Simulation summary

HSE06+D3(BJ) predicts that Bi3SbS4Br4 [P1, no. 1] (+1.2% biaxial strain parallel to (100)) has a computed minimum direct band gap of 2.383 eV, a ΔE vs. the undeformed cell of 1.382 meV per atom and a mean in-plane stress (negative in compression) of 0.682 GPa. PBE0-1/3+SOC gives cesium hexafluoroaurate(V) [R-3m, no. 166] (+0.5% biaxial strain parallel to (0001)) a computed minimum direct band gap of 6.492 eV, a ΔE vs. the undeformed cell of 0.078 meV per atom and a mean in-plane stress (negative in compression) of 0.124 GPa. LC-ωPBE+SOC predicts that Mg2Zn5STe6 [R3m, no. 160] has a computed minimum direct band gap of 5.746 eV. evGW0@r²SCAN gives InGaCdO4 [R3m] (on the lattice of InGaZnO4) a computed minimum direct band gap of 2.669 eV. PBEsol gives AcHgO6I [P312, no. 149] (+3% biaxial strain parallel to (10-10)) a computed minimum direct band gap of 1.399 eV. r²SCAN0 predicts that Mg5S3SeTe [Imm2] (at 1 GPa) has a computed minimum direct band gap of 3.882 eV. DSH predicts that magnesium tin nitride [I-42d, no. 122] (-2% uniaxial strain parallel to [100]) has a computed minimum direct band gap of 2.414 eV. When unstrained MgSnN2 (alloy, Fm-3m) is measured, the band gap is 2.3 eV. PBE0+SOC gives HgPbS2 [P-4m2] (at 1.5 GPa) a computed minimum direct band gap of 2.178 eV. evGW0@r²SCAN predicts that In3GaAlN5 [R3m, no. 160] (+3% biaxial strain parallel to (10-10)) has a computed minimum direct band gap of 0.553 eV. TASK gives lanthanum orthoantimonate [C2/c, no. 15] a computed minimum direct band gap of 4.056 eV. HSE06 predicts that RaSrBiAsO6 [R3, no. 146] (using the BaSrBiAsO6 cell parameters) has a computed minimum direct band gap of 3.905 eV. TASK predicts that RbK2NbO4 [I-42m, no. 121] has a computed minimum direct band gap of 6.500 eV. HSE06 predicts that Rb2Na2ZrS3Se [P1, no. 1] has a computed minimum direct band gap of 4.015 eV. HSE06 gives LiC2S2 [C2/m, no. 12] a computed minimum direct band gap of 2.067 eV. HSE06 predicts that CsAcSeTe [R3m, no. 160] (-2.4% uniaxial strain parallel to [0001]) has a computed minimum direct band gap of 3.080 eV, a ΔE vs. the undeformed cell of 2.659 meV per atom and an axial stress under uniaxial loading (tensile positive) of -0.825 GPa. DD-r²SCANH gives Al2TeSe4 [I4/m] (-1% biaxial strain in the (001) plane) a computed minimum direct band gap of 2.706 eV. TM predicts that InAl2SbAs2 [P3m1, no. 156] has a computed minimum direct band gap of 0.621 eV. WC gives LiScPtSi [F-43m, no. 216] (+1% biaxial strain parallel to (001)) a computed minimum direct band gap of 1.599 eV. PBEsol predicts that chalcopyrite lithium selenoindate has a computed minimum direct band gap of 1.600 eV. As measured, LiInSe2 (orthorhombic, Pna21) has a band gap of 2.86 eV (direct). PBEsol predicts that Zn3Cd2HgTe6 [P3m1, no. 156] has a computed minimum direct band gap of 0.334 eV. HISS gives Pb5Se4Te [R-3m] a computed minimum direct band gap of 0.950 eV. r2SCAN predicts that RbKPtC2 [P3m1] has a computed minimum direct band gap of 1.151 eV. B1WC gives KRhS2 [P-3m1, no. 164] a computed minimum direct band gap of 2.385 eV. TASK predicts that hafnium(IV) sulfide [Fd-3m, no. 227] has a computed minimum direct band gap of 1.516 eV.